Simulation summary

Formula; Symmetry; System; Functional; Calculated Eg [eV]; lab value
GeSi3O8; Immm; -; LAK; 5.02; -
Cl6PbRb4; R-3c; -; HSE06@PBE; 5.38; -
Li2O; Fm-3m; (111) surface, 13.4 Å film; PBE; 2.96; bulk Li2O (Fm-3m): band gap 8.0 eV (single crystal)
BrClCs2; R-3m; -; r²SCAN+SOC; 4.84; -
CsRbSnF6; P3m1; (11-20) surface, 12.4 Å film; HSE06; 7.35; -
AuSScSe; P3m1; two-dimensional structure, 3 layers; rSCAN; 0.00; -
CdIn4O8Zn; F-43m; -; WC; 0.90; -
(111)-oriented fluorite-type CoSi2 surface; -; 6.1 Å film; LDA; 0.00; -
InGa5Te5Se; Cm; sheet, 1 layer; HSE06@PBE; 1.90; -
(010)-oriented AlInP2 surface; Cm; 8.0 Å film; HSE06@PBE; 2.53; Al0.5In0.5P (alloy, F-43m): smallest direct gap 2.61 eV (film, 6e+17 carriers per cm³, p-type cladding layer in laser structure, photoreflectance)
(110)-oriented anatase-type O2Zr surface; -; 7.1 Å film; HSE06@PBE; 5.25; bulk O2Zr (phase not stated): band gap 5.8 eV
(010)-oriented Ge2MoSi2W surface; Amm2; 7.0 Å film; PBE; 0.00; -
(110)-oriented fcc Ti surface; -; 5.7 Å film; PW91; 0.00; bulk Ti (P63/mmc): band gap 0 eV (a metal, no gap)
O6SnSr2Zr; I4/m; -; HSE06@PBE; 5.70; -
N2NaTa; R-3m; -; PBEsol; 1.23; -
(100)-oriented α-PbO2-type GeO2 surface; -; 6.5 Å film; PBE+D3(BJ); 2.02; bulk GeO2 (rutile, P42/mnm): band gap 4.68 eV (10 K, optical absorption)
N2OSiTi; P2_1; -; HSE06; 3.69; -
Ga3B3AsSb5; Cm; -; RPBE; 0.18; -
CdMg3Se2Te2; Cmm2; -; HSE06@PBE; 2.24; -
(010)-oriented CaCd4Sb4Sr surface; C2/m; 4.7 Å film; AM05; 1.48; -
(11-20)-oriented CdMgTe3Zn surface; P3m1; 4.5 Å film; HSE06@PBE; 3.04; -
(010)-oriented AlAs2Ga surface; Cm; 10.0 Å film; HSE06@PBE; 1.97; -
InSSe2Y; R3m; two-dimensional structure, 2 layers; PBE+D3(BJ); 0.91; -
(010)-oriented GeN4Si2 surface; P2_1/m; 7.4 Å film; HSE06@PBE; 2.25; -